{"formula": "SrIrIn₂Ga₂", "sg": "Pmma", "xc": "DFT-r2SCAN", "imaginary part of the interband dielectric function at 3 eV": 14, "imaginary part of the interband dielectric function at 5 eV": 7.6}
{"formula": "LiPd₄HgP", "sg": "P4/mmm", "xc": "DFT-r2SCAN", "σ_abs/V for a small spherical nanoparticle in water at λ = 400–700 nm [μm²/μm³]": 19, "σ_abs/V for a small spherical nanoparticle in water at λ = 700–1350 nm [μm²/μm³]": 5.5}
{"formula": "Cs₂RbIrCl₆", "sg": "Fm3̄m", "xc": "r2SCAN+rVV10", "dNN(Ir–Cl) [Å]": 2.35, "dNN(Rb–Cl) [Å]": 3.02, "dNN(Cs–Cl) [Å]": 3.81}
{"formula": "CuAg₂Ga₈", "sg": "Immm", "xc": "DFT-r2SCAN", "real part of the dielectric function at 633 nm": -31, "imaginary part of the dielectric function at 633 nm": 29}
{"formula": "SrSbO₂Cl", "sg": "Cmcm", "xc": "DFT-r2SCAN", "Sb 5s orbital occupancy per atom": 1.5, "centre of gravity of the occupied Sb 5s states with respect to the top of the valence band [eV]": -6.42, "Sb 5p orbital occupancy per atom": 1.6, "centre of gravity of the occupied Sb 5p states with respect to the top of the valence band [eV]": -3.57, "O 2p orbital occupancy per atom": 5.1, "centre of gravity of the occupied O 2p states with respect to the top of the valence band [eV]": -3.10}
{"formula": "LuMn2O5", "sg": "Pbam", "xc": "r2SCAN+U", "net magnetization [μB per atom]": 0.00}
{"formula": "RaCuCmSe3", "sg": "Cmcm", "xc": "r2SCAN+rVV10", "total magnetic moment [μB per formula unit]": 0.00}
{"formula": "FrMoF₆", "sg": "Immm", "xc": "r2SCAN+U", "net magnetization [T]": 0.047}
{"formula": "CrXeF6", "sg": "P21/c", "xc": "r2SCAN+U+rVV10", "EFG tensor eigenvalue Vzz for Cr [×10²¹ V/m²]": 7.78, "Cr-site field-gradient asymmetry parameter": 0.32, "size of the Cr NMR quadrupolar coupling CQ [MHz]": 28.2, "highest NQR transition frequency for Cr [MHz]": 14.3, "EFG tensor eigenvalue Vzz for Xe [×10²¹ V/m²]": 251, "Xe-site field-gradient asymmetry parameter": 0.02}
{"formula": "CaAg3Al", "sg": "P63/mmc", "xc": "DFT-r2SCAN", "dNN(Ag–Al) [Å]": 2.62, "dNN(Ca–Ag) [Å]": 3.19}
{"formula": "Mg3Ni2Zn", "sg": "Fd-3m", "xc": "DFT-r2SCAN", "bulk modulus K [GPa]": 82}
{"formula": "BaSm₂PdO₅", "sg": "P4/mbm", "xc": "r2SCAN shifted to the HSE06 gap", "ordinary index no at 589 nm (E ⊥ c)": 2.19, "RI at 589 nm (along c)": 2.27}
{"formula": "Na₄PaO₅", "sg": "I4/m", "xc": "DFT-r2SCAN", "imaginary part of the interband dielectric function at 0.5 eV": 1.3, "imaginary part of the interband dielectric function at 0.75 eV": 3.3, "imaginary part of the interband dielectric function at 1 eV": 0.38, "imaginary part of the interband dielectric function at 1.25 eV": 0.85, "imaginary part of the interband dielectric function at 1.5 eV": 1.7, "imaginary part of the interband dielectric function at 2 eV": 1.9}
{"formula": "C₂H₈Co₂O₈P₂", "sg": "P2₁/c", "xc": "r2SCAN+rVV10", "volume [Å3/atom]": 9.1, "measured": "volume = 9.31 Å³/atom (293 K, diffraction)"}
{"formula": "NbPtZn", "sg": "P6₃/mmc", "xc": "DFT-r2SCAN", "imaginary part of the interband dielectric function at 0.5 eV": 24, "imaginary part of the interband dielectric function at 0.75 eV": 17, "imaginary part of the interband dielectric function at 1 eV": 28, "imaginary part of the interband dielectric function at 1.25 eV": 46, "imaginary part of the interband dielectric function at 1.5 eV": 51, "imaginary part of the interband dielectric function at 2 eV": 35}
{"formula": "Cs₂In₆Ge₃Te₁₄", "sg": "P3̄m1", "xc": "r2SCAN+rVV10", "Cs 5p orbital occupancy per atom": 6.0, "centre of gravity of the occupied Cs 5p states with respect to the top of the valence band [eV]": -8.66, "In 5s orbital occupancy per atom": 1.1, "centre of gravity of the occupied In 5s states with respect to the top of the valence band [eV]": -5.97, "In 5p orbital occupancy per atom": 1.8, "Ge 4s orbital occupancy per atom": 1.6}
{"formula": "MnAg₂Au₅", "sg": "I4/mmm", "xc": "DFT-r2SCAN", "remark": "metallic, and in good metals electrons carry most of the heat", "ratio of bulk modulus to shear modulus": 4.54, "longitudinal sound velocity [km s⁻¹]": 3.37, "transverse acoustic velocity [km s⁻¹]": 1.39, "average sound velocity [km s⁻¹]": 1.57, "Debye temperature θD [K]": 181, "lower limit of lattice thermal conductivity [W m-1 K-1]": 0.51}
{"formula": "In2GeSe", "sg": "I-42d", "xc": "r2SCAN+rVV10", "energy above the ground-state hull [meV/atom]": 15, "cohesive energy per atom [eV/atom]": 3.33, "mass per unit volume [g/cc]": 5.42}
{"formula": "Na₆BiF₁₂", "sg": "P1̄", "xc": "DFT-HSE06", "computed minimum direct band gap [eV]": 2.82, "computed band-gap energy (incl. SOC) [eV]": 2.80}
{"formula": "SrGeOS₂", "sg": "P2₁2₁2₁", "xc": "DFT-r2SCAN", "size of the Ge NMR quadrupolar coupling CQ [MHz]": 33.3, "highest NQR transition frequency for Ge [MHz]": 5.12, "EFG tensor eigenvalue Vzz for O [×10²¹ V/m²]": 10.2, "O-site field-gradient asymmetry parameter": 0.65, "size of the O NMR quadrupolar coupling CQ [MHz]": 6.33, "highest NQR transition frequency for O [MHz]": 1.78}
{"formula": "C12H8O4N2", "sg": "P-1", "xc": "r2SCAN+rVV10", "hole mass mh at 3 degrees from [11̄0] [mₑ]": 2.2, "hole mass mh at 34 degrees from [111̄] [mₑ]": 21, "hole mass mh at 14 degrees from [111] [mₑ]": 30}
{"formula": "Sc3Pd2Al9", "sg": "Immm", "xc": "DFT-r2SCAN", "real part of the dielectric function at 633 nm": -1.6, "imaginary part of the dielectric function at 633 nm": 25}
{"formula": "ScPtZnIn", "sg": "F4̄3m", "xc": "DFT-r2SCAN", "shear elastic modulus [GPa]": 27.5, "Young's modulus [GPa]": 76.7, "lateral contraction ratio ν": 0.39, "mass per unit volume [g/cc]": 9.95, "K [GPa]": 121, "universal anisotropy index (5G_V/GR + KV/KR − 6)": 12}
{"formula": "SrPd₂GeSi", "sg": "I4mm", "xc": "DFT-r2SCAN", "Pd 4d orbital occupancy per atom": 9.3, "band center ε_4d − EF of occupied Pd states [eV]": -3.61, "Ge 4s orbital occupancy per atom": 1.5, "band center ε_4s − EF of occupied Ge states [eV]": -8.79, "Ge 4p orbital occupancy per atom": 3.1, "band center ε_4p − EF of occupied Ge states [eV]": -3.04}